DFT results

We ran GGA-PBEsol on ScCoSi (Pnma) and found that its volume is 14.2 Å³/atom.
We ran SevenNet-l3i5 (machine-learned potential) on YAlGa4N6 (Cm, no. 8) and found that its volume is 12.5 Å³/atom.
When Ir4CoCu4Al7 (Cmm2) is calculated with MACE-MPA-0 (machine-learned potential), the volume is 13.5 Å³/atom.
We ran r²SCAN on cubic cesium lead trifluoride (Pm-3m, no. 221) (+1.5% strain applied along the [001] axis) and found that its volume is 22.8 Å³/atom. In experiments on unstrained CsPbF3 (Pm-3m), the volume is 22.12 Å³/atom (diffraction).
When BaSrTi2O6 (BST 50/50) (P4/mmm, no. 123) (+0.8% strain applied along the [001] axis) is calculated with PET-MAD-S 1.6 (machine-learned potential), the volume is 12.4 Å³/atom.
We ran PET-OMat-S (machine-learned potential) on W (wolfram) (-4.5% (001) biaxial strain) and found that its volume is 15.4 Å³/atom. In experiments on unstrained W (Im-3m), the volume is 15.85 Å³/atom (298 K, diffraction).
We ran MACE-MPA-0 (machine-learned potential) on Fe3PtNi (P4mm, no. 99) and found that its volume is 12.7 Å³/atom.
We ran PET-MAD-S 1.6 (machine-learned potential) on VWMoSi6 (Fmm2, no. 42) and found that its volume is 13.0 Å³/atom.
When A-site-ordered BaLaMn2O6 (ferromagnetically ordered) is calculated with GGA-PBE, the volume is 12.2 Å³/atom.
When NaCl-type calcium monoselenide is calculated with GGA-PBEsol, the volume is 25.4 Å³/atom.
We ran GGA-PBEsol on wurtzite beryllia and found that its volume is 6.9 Å³/atom. In the lab, it shows a volume of 6.90 Å³/atom (diffraction).
When hexagonal close-packed titanium is calculated with r²SCAN, the volume is 17.3 Å³/atom. In the lab, it shows a volume of 17.66 Å³/atom (diffraction).
We ran PET-OMat-S (machine-learned potential) on wurtzite mercuric selenide and found that its volume is 30.9 Å³/atom. When HgSe (F-43m) is measured, the volume is 28.07 Å³/atom (diffraction).
We ran PET-OMat-S (machine-learned potential) on InGa2BN4 (P3m1, no. 156) and found that its volume is 11.3 Å³/atom.
We ran MACE-MPA-0 (machine-learned potential) on LaGa2 (P6/mmm, no. 191) and found that its volume is 24.2 Å³/atom. In experiments on LaGa2 (P6/mmm), the volume is 23.79 Å³/atom (diffraction).
When B5N3P2 (R3m, no. 160) is calculated with GGA-PBEsol, the volume is 8.0 Å³/atom.
When SrCaO2 (R-3m, no. 166) (external pressure of 2 GPa) is calculated with r²SCAN, the volume is 15.2 Å³/atom.
When BaSrZr2O6 (Amm2, no. 38) (+0.75% strain applied along the [010] axis) is calculated with MACE-MPA-0 (machine-learned potential), the volume is 15.2 Å³/atom.
We ran GGA-PBEsol on Ba3SrSi8 (Cmmm, no. 65) and found that its volume is 23.9 Å³/atom.
When WMoS2Se2 (Cm, no. 8) (-0.75% (100) biaxial strain) is calculated with PET-OMAD-S+D3(BJ) (machine-learned potential), the volume is 17.4 Å³/atom.
When MoCr2Ge6 (C222, no. 21) is calculated with SevenNet-l3i5 (machine-learned potential), the volume is 14.8 Å³/atom.
We ran r²SCAN on rhodochrosite (manganese(II) carbonate) (+1% (10-10) biaxial strain) and found that its volume is 10.3 Å³/atom. In the lab, unstrained MnCO3 (R-3c) shows a volume of 10.29 Å³/atom (295 K, diffraction).
When ferroelectric orthorhombic hafnium dioxide (+3% (001) biaxial strain) is calculated with CHGNet 0.3.0 (machine-learned potential) (remark: doubtful), the volume is 12.2 Å³/atom. When unstrained HfO2 (P21/c) is measured, the volume is 11.53 Å³/atom (diffraction).
We ran DFT-LDA on CaMn2PAs (P3m1) (at 4 GPa) and found that its volume is 16.2 Å³/atom.